{"formula": "B2 IrLu", "sg": "Pm-3m", "case": "-0.5% biaxial strain in the (001) plane", "xc": "r2SCAN", "crystallographic density Dx [g/cm³]": 16.43, "average nearest-neighbor distance ⟨dNN⟩ [angstrom]": 2.889, "shortest Ir nearest-neighbour distance [angstrom]": 2.889, "maximum first-shell bond length around iridium [angstrom]": 2.889, "ε⊥ (normal to the (001) plane) [%]": 0.412}
{"formula": "cubic aluminum monophosphide", "xc": "LDA", "hole conductivity effective mass (directional harmonic mean) [m_0]": 0.332}
{"formula": "ZrZnY₂O₆", "sg": "P2₁/c", "xc": "PBE", "E_f [eV atom⁻¹]": -3.05}
{"formula": "LiCH3O3", "sg": "Pna21", "case": "-1.5% biaxial strain in the (001) plane, other dimensions held", "xc": "MACE-MPA-0+D3(BJ) (machine-learned potential)", "strain energy Es [meV atom⁻¹]": 0.653, "mean biaxial stress (tension positive) [GPa]": -0.716}
{"formula": "AlScYN₃", "sg": "C2/m", "xc": "r2SCAN", "calculated energy band gap [eV]": 0.76}
{"formula": "TiLaO₂S", "sg": "P4/mmm", "case": "at 6 GPa", "xc": "PBE", "length of lattice vector a [angstrom]": 3.959, "c lattice constant [angstrom]": 4.691, "crystallographic density Dx [g/cm³]": 5.665, "average nearest-neighbor distance ⟨dNN⟩ [angstrom]": 2.217, "shortest La nearest-neighbour distance [angstrom]": 2.799, "maximum first-shell bond length around lanthanum [angstrom]": 3.069}
{"formula": "MoZrNb₂O₈", "sg": "Pmm2", "case": "+1.5% uniaxial strain along [010]", "xc": "r2SCAN+rVV10", "magnetic moment [μ_B/atom]": 0.00}
{"formula": "LiLaAg2", "sg": "P4/mmm", "case": "+0.8% uniaxial strain along [110]", "xc": "LDA (VWN)", "calculated energy band gap [eV]": 0.00}
{"formula": "Pd₆Si₂Ge", "sg": "P3", "xc": "SevenNet-0 (machine-learned potential)", "remark": "doubtful: it relaxed to a cell whose proportions differ from the given one's by over 8%", "atomic volume [A^3/atom]": 14.9}
{"formula": "Zn2Cr3MnO8", "sg": "C2/m", "xc": "PBE+U", "length of lattice vector a [angstrom]": 10.31, "cell parameter along the b axis [angstrom]": 6.044, "c lattice constant [angstrom]": 6.083, "β angle of the conventional unit cell [degrees]": 126.1}
{"formula": "ZrNCl", "sg": "R-3m", "case": "-4.5% biaxial strain in the (0001) plane", "measured": "unstrained ZrNCl (R-3m): band gap 2.5 eV", "xc": "LDA", "calculated energy band gap [eV]": 1.78}
{"formula": "PbGeS₂Se₂", "case": "nanosheet, +1.6% biaxial strain in its plane", "xc": "PET-MAD-S 1.6 (machine-learned potential)", "strain energy Es [meV atom⁻¹]": 5.311, "average in-plane stress (tensile positive) [N/m]": 1.295}